Computed values

Q: What does PBEsol+DMFT at 600 K with a fixed double counting, paramagnetic give for hexagonal Ga₂In₂MgMn₆Sn₂ (space group #191) (double counting: fixed, kelvin: 600)?
A: The DMFT gap in the paramagnetic phase is 0.0 eV, the largest long-time local moment (z component, paramagnetic DMFT) is 3.1 μ_B and the largest equal-time local moment ⟨m_z²⟩^(1/2) from dynamical mean-field theory (DMFT) is 3.37 μ_B.

Q: What does DFT (r2SCAN) give for orthorhombic AcCdInO₄ (space group #58)?
A: The density is 7.91 g cm⁻³, the formation energy ΔEcp relative to the most competing phases is 89 meV atom⁻¹ and the cohesive energy Ec is 4.89 eV atom⁻¹.

Task: estimate the DFT (r2SCAN) result for tetragonal CsS₂Tb (space group #140).
Answer: density 4.45 g cm⁻³

Q: What does DFT (r2SCAN) give for tetragonal FeNa₂S₄Si (space group #82)?
A: The V/N is 22 Å3/atom.

Task: estimate the DFT (PBE) result for tetragonal Mn₂RbS₂ (space group #139).
Answer: V/N 21 Å3/atom

As measured, Li2B6O10 (Pna21) has a formation enthalpy of -1113.7 kcal/mol (polycrystal, 298 K, solution calorimetry).
Q: What does r²SCAN+rVV10 give for monoclinic B₃LiO₅ (space group #4)?
A: The ΔHf is -2.5 eV atom⁻¹.

Q: What does DFT (r2SCAN) give for hexagonal Al₆Fe₆Ti (space group #191)?
A: The ΔHf is -0.3 eV atom⁻¹.

Task: estimate the r²SCAN+U result for tetragonal Ba₂CrF₆ (space group #139).
Answer: density 5.24 g cm⁻³ and formation energy ΔEcp relative to the most competing phases 64 meV atom⁻¹

Q: What does DFT (PBE) give for tetragonal K₄Te₄Zr (space group #114)?
A: The net magnetic moment μ is 0.0 μB per atom.

Q: What does DFT (r2SCAN) give for cubic BNbRu₃ (space group #221) (no spin)?
A: The G-modulus is 181 GPa and the elastic modulus is 448 GPa.

Task: estimate the PBEsol+U+V (U and V by linear response) result for triclinic CoMnO₆SrTh (space group #2) (element: Co).
Answer: maximum atomic moment m_max within PBEsol+U+V 2.96 μ_B

Q: What does hybrid DFT (HSE06) give for orthorhombic CuNa₂Sb (space group #63)?
A: The ΔHf is -0.4 eV atom⁻¹.

In experiments on MnNaO2 (Pmmn), the density is 4.2 g/cm³ (β).
Task: estimate the r²SCAN+U+rVV10 result for orthorhombic MnNaO₂.
Answer: density 4.29 g cm⁻³ and formation energy ΔEcp relative to the most competing phases -65 meV atom⁻¹

Task: estimate the r²SCAN+rVV10 result for rhombohedral AgCl₃Co (space group #155).
Answer: calculated electronic band gap 1.1 eV

Experimentally, Ag2Te (P21/c) has a volume of 22.61 Å³/atom (diffraction).
Task: estimate the r²SCAN+rVV10 result for orthorhombic Ag₂Te (space group #19).
Answer: V/N 23 Å3/atom

Task: estimate the DFT (r2SCAN) result for CsTiBO4 (space group P63mc).
Answer: density 3.92 g cm⁻³, formation energy ΔEcp relative to the most competing phases 44 meV atom⁻¹ and cohesive energy Ec 6.07 eV atom⁻¹